First-principles data

Compound; Symmetry; Method; Result; measured
Cs2Cr2Se3; P2_1/m; DFT-PBE; magnetic moment 0.0 μB/atom; -
LaIrGe2Si; Imm2; DFT-r2SCAN; "density 8.64 g/cm³; energy above competing phases 4 meV/atom; cohesive energy 5.51 eV/atom; states at Fermi level 0.28 per eV per atom"; -
β-Mg3As2; P-3m1; r2SCAN+rVV10; "density 3.52 g/cm³; energy above competing phases 20 meV/atom; cohesive energy 3.07 eV/atom"; Mg3As2 (phase not stated): density = 3.148 g/cm³ (298 K, cubic)
Ba3HfRe2O9; P-3m1; DFT-r2SCAN; formation energy -2.8 eV/atom; -
Sc2MgCu2; Cmmm; DFT-r2SCAN; magnetic moment 0.0 μB/atom; -
RbLuTa2O7; I-4m2; DFT-HSE06; magnetic moment 0.0 μB/atom; -
monoclinic As2Se3; P21/c; r2SCAN+D4; "density 4.83 g/cm³; energy above competing phases -32 meV/atom"; density = 4.85 g/cm³ (monoclinic, single crystal, 293 K)
Cr3GeN; P-42_1m; DFT-r2SCAN; volume 13 Å³/atom; volume = 11.59 Å³/atom (diffraction)
FeVO3; C2/m; DFT-r2SCAN; magnetic moment 0.6 μB/atom; FeVO3 (phase not stated): saturation moment per atom = 0.03 μB (4.2 K, at 11 kG, weak net moment, vibrating coil magnetometer)
LiBaPb2MgF9; I4mm; DFT-HSE06; volume 14 Å³/atom; -
CsTl2I4; I4/mmm; DFT-HSE06; theoretical band gap 1.2 eV; -
LaScOSe2; P2_1/m; DFT-HSE06; theoretical band gap 2.3 eV; -
arsenopyrite-type RuSbS; -; DFT-PBE; bulk modulus 132 GPa; -
CsAuBr2; C2/c; r2SCAN+rVV10; formation energy -1.1 eV/atom; -
Ba2FeO3Br; P4/nmm; DFT-HSE06; band gap by HSE06 3.83 eV; -
As2Se2S; C2/m; rev-vdW-DF2; volume 23 Å³/atom; -